DFT results

crystal  space group  system  method  remark  result  experiment
PbHgBa  P6$_3$/mmc, no. 194  -  SG4  -  average DOS within approximately ±0.2 eV of the Fermi level 0.256 states/eV per atom  -
Mo$_3$W$_4$  R$\bar{3}$m, no. 166  biaxially strained by +2.4% in the (0001) plane  r2SCAN  -  average DOS within approximately ±0.2 eV of the Fermi level 0.455 states/eV per atom; strain energy E$_s$ 27.11 meV per atom; average in-plane normal stress (+ tensile, − compressive) 11.32 GPa  -
SrCuMnGe2  I-4m2  +3% uniaxial strain along [001], other dimensions held  HSE06  -  average DOS within approximately ±0.2 eV of the Fermi level 0.240 states/eV per atom; spin polarisation of the electronic states near the Fermi level 17.46 %; largest single-site spin moment (m$_{max}$) 4.314 μB  -
InAu$_6$Ca$_2$  Fm$\bar{3}$m, no. 225  -  r2SCAN  -  average DOS within approximately ±0.2 eV of the Fermi level 0.237 states/eV per atom  -
GaPd$_5$P  P4/mmm, no. 123  -  HSE06  -  average DOS within approximately ±0.2 eV of the Fermi level 0.098 states/eV per atom; VRH shear modulus G 69.86 GPa; Hill-averaged Young's modulus 185.4 GPa; elastic stiffness coefficient c$_{11}$ 255.0 GPa; elastic stiffness coefficient c$_{12}$ 171.4 GPa; elastic stiffness coefficient c$_{13}$ 120.1 GPa  -
Co$_2$ReSi  Fm$\bar{3}$m, no. 225  -  HSE06  -  average DOS within approximately ±0.2 eV of the Fermi level 0.230 states/eV per atom; spin polarisation of the electronic states near the Fermi level 80.08 %; largest single-site spin moment (m$_{max}$) 1.765 μB  -
nickel  -  biaxially strained by +1% in the (110) plane  LDA (VWN)  -  average DOS within approximately ±0.2 eV of the Fermi level 1.742 states/eV per atom; avg. Fermi velocity v$_F$ 2.741 10⁵ m/s; spin polarisation of the electronic states near the Fermi level -79.65 %; largest single-site spin moment (m$_{max}$) 0.615 μB  unstrained Ni (Fm-3m): ordered moment = 0.62 μB (for Ni, neutron scattering)
Ru$_6$AgPt  P2/m, no. 10  -  r2SCAN  -  average DOS within approximately ±0.2 eV of the Fermi level 0.898 states/eV per atom; VRH shear modulus G 143.9 GPa; Hill-averaged Young's modulus 367.1 GPa; ν$_H$ 0.275; polycrystalline P-wave velocity 5.902 km/s; S-wave velocity of the polycrystalline material 3.288 km/s  -
CuNi$_4$Pt$_3$  I4/mmm, no. 139  under an applied pressure of 10 GPa  HISS  -  average DOS within approximately ±0.2 eV of the Fermi level 0.330 states/eV per atom; spin polarisation of the electronic states near the Fermi level -33.02 %; largest single-site spin moment (m$_{max}$) 0.950 μB  -
UBiTe  P4/nmm  +2% biaxial strain in the (001) plane  rVV10  -  average DOS within approximately ±0.2 eV of the Fermi level 1.446 states/eV per atom; spin polarisation of the electronic states near the Fermi level 85.43 %; largest single-site spin moment (m$_{max}$) 2.605 μB; strain energy E$_s$ 10.43 meV per atom; average in-plane normal stress (+ tensile, − compressive) 2.509 GPa  -
NiPtBi3  P21/m  +1.5% uniaxial strain along [001], other dimensions held  r²SCAN+rVV10  -  average DOS within approximately ±0.2 eV of the Fermi level 0.473 states/eV per atom  -
Hf3Ru4Al  R-3m  -  PBEsol+SOC  -  average DOS within approximately ±0.2 eV of the Fermi level 0.413 states/eV per atom  -
carbon diselenide  P6$_3$/mmc, no. 194  -  r²SCAN+rVV10  -  average DOS within approximately ±0.2 eV of the Fermi level 0.592 states/eV per atom; total energy with respect to the R$\bar{3}$c structure 976.8 meV per atom  -
nickel monogermanide  P2$_1$3, no. 198  +2% [111] uniaxial strain, lateral dimensions fixed  r2SCAN  doubtful: the average over energy may be far from the value at the Fermi level itself, and can even change the other way  average DOS within approximately ±0.2 eV of the Fermi level 0.395 states/eV per atom  -
Ni$_4$Fe$_3$Co  P4/mmm, no. 123  sheared by +1.5% between the [100] and [001] axes  r2SCAN  -  average DOS within approximately ±0.2 eV of the Fermi level 0.597 states/eV per atom; spin polarisation of the electronic states near the Fermi level -59.31 %; largest single-site spin moment (m$_{max}$) 3.026 μB  -
SnNbS$_2$Se$_2$  P$\bar{3}$m1, no. 164  biaxially strained by +0.5% in the (0001) plane  vdW-DF-cx  -  average DOS within approximately ±0.2 eV of the Fermi level 0.387 states/eV per atom  -
CoMgK$_2$H$_6$  P$\bar{3}$m1, no. 164  under an applied pressure of 10 GPa  GAM  -  average DOS within approximately ±0.2 eV of the Fermi level 0.303 states/eV per atom  -
DyCo3B2  P6/mmm  -  HSE06  doubtful  average DOS within approximately ±0.2 eV of the Fermi level 0.184 states/eV per atom  -
Mo$_3$V$_2$Nb$_4$  P$\bar{3}$m1, no. 164  biaxially strained by -1% in the (0001) plane  r2SCAN  -  average DOS within approximately ±0.2 eV of the Fermi level 1.047 states/eV per atom; average in-plane normal stress (+ tensile, − compressive) -1.693 GPa  -
LaPtGa2  Cmmm  -4.5% biaxial strain in the (010) plane, other dimensions held  rMS-RPBEl  -  average DOS within approximately ±0.2 eV of the Fermi level 0.521 states/eV per atom; strain energy E$_s$ 64.65 meV per atom; average in-plane normal stress (+ tensile, − compressive) -11.58 GPa  -
Sc$_2$SbTe  R$\bar{3}$m, no. 166  -  WC  -  average DOS within approximately ±0.2 eV of the Fermi level 0.540 states/eV per atom; avg. Fermi velocity v$_F$ 4.680 10⁵ m/s  -
Hf3Co3GeSi2  P-6  -  PBEsol  -  average DOS within approximately ±0.2 eV of the Fermi level 0.676 states/eV per atom  -
NiMnCo$_2$Ru$_4$  Amm2, no. 38  -  PBEsol  -  average DOS within approximately ±0.2 eV of the Fermi level 1.167 states/eV per atom; spin polarisation of the electronic states near the Fermi level -2.77 %; VRH shear modulus G 150.8 GPa; Hill-averaged Young's modulus 387.0 GPa; largest single-site spin moment (m$_{max}$) 0.730 μB; ν$_H$ 0.283  -
Fe2MnNi  Fm-3m  on the lattice of Fe2MnPt  MS-PBEl  -  average DOS within approximately ±0.2 eV of the Fermi level 1.096 states/eV per atom; avg. Fermi velocity v$_F$ 2.653 10⁵ m/s; spin polarisation of the electronic states near the Fermi level -63.84 %; largest single-site spin moment (m$_{max}$) 3.191 μB  -